Calculated properties

| Formula | Symmetry | System | Theory | Atomic volume [Å³/atom] | lab value |
|---|---|---|---|---|---|
| orthorhombic Cd₄S₃Se | No. 38 | - | Stillinger-Weber (force field) | 25.5 | - |
| trigonal Ge₃N₈Si₃ | No. 159 | +2% biaxial strain in the (0001) plane | r2SCAN | 11.7 | - |
| trigonal O₂Sn | No. 152 | - | r2SCAN | 16.7 | O2Sn (P42/mnm): volume = 11.92 Å³/atom (diffraction) |
| trigonal Al₂Ga₃InN₆ | No. 156 | +1% biaxial strain in the (11-20) plane | PET-MAD-S 1.6 (machine-learned potential) | 11.9 | - |
| cubic AlN | No. 205 | - | LDA | 9.8 | AlN (P63mc): volume = 10.43 Å³/atom (diffraction) |
| Pb3STe2 | I4/mmm | - | r2SCAN | 32.3 | - |
| cubic Rb₂Se | - | at 2 GPa | SCAN | 38.8 | Rb2Se (Fm-3m) at ambient pressure: volume = 42.97 Å³/atom (diffraction) |
| bcc In | - | +1% uniaxial strain along [111] | SevenNet-l3i5 (machine-learned potential) | 27.8 | unstrained In (I4/mmm): volume = 26.02 Å³/atom (diffraction) |
| tetragonal AlCoNiTi | No. 99 | - | PBEsol | 12.3 | - |
| orthorhombic Ba₃O₉SnZr₂ | No. 65 | at 10 GPa | r2SCAN | 13.9 | - |
| tetragonal CoPdRuSi₆ | No. 107 | +2.4% biaxial strain in the (110) plane | PBE | 14.9 | - |
| hexagonal AlBrLiP | No. 186 | - | PBEsol | 23.9 | - |